Calculated properties

| Crystal | Space group | Case | Functional | Remark | Vacuum work function [eV] | experimental value |
|---|---|---|---|---|---|---|
| tetragonal AgCuTi2 | P4mm, #99 | (110) face, 4.5 Å thick film | PBEsol | - | 4.27 | - |
| tetragonal Fe2PdPt | I4/mmm, #139 | (100) face, 3.8 Å thick film | r2SCAN+rVV10 | - | 4.73 | - |
| RbHg2 | Imma | (100) surface, 8.0 Å film | r2SCAN | - | 2.65 | - |
| B1 indium phosphide | - | (001) face, 11.1 Å thick film | LDA | - | 4.86 | InP (zincblende, F-43m): work function 4.65 eV |
| tetragonal AsNbSi | P4/nmm, #129 | (100) face, 7.0 Å thick film | PBE | - | 4.44 | - |
| monoclinic Hf2S5Se3Sn2 | Cm, #8 | atomically thin sheet, 2L | PBE | doubtful | 6.43 | - |
| hexagonal silicon carbide | P63/mmc, #194 | (10-10) face, 12.4 Å thick film | PBE | - | 5.91 | SiC (phase not stated): work function 3.5 eV (apparent (Richardson) work function, thermionic emission) |
| monoclinic CNNb2 | C2/m, #12 | (100) face, 20.0 Å thick film | PBE | - | 3.45 | - |
| hexagonal gallium selenide | P63/mmc, #194 | (10-10) face, 13.0 Å thick film | PBE | - | 4.82 | GaSe (P-6m2): work function 5.2 eV (ultraviolet photoemission in ultrahigh vacuum) |
| CuP2 | P21/c | (110) surface, 10.6 Å film | PW91 | - | 4.69 | - |
| aluminium chloride | - | substitutional Cd on the Al site in a sheet, substitution level 1/8 | PBE | - | 7.73 | - |
| CuGa2 | - | thin (110)-oriented layer, about 10 Å thick, with cobalt in place of the outermost gallium | PBEsol | - | 4.63 | - |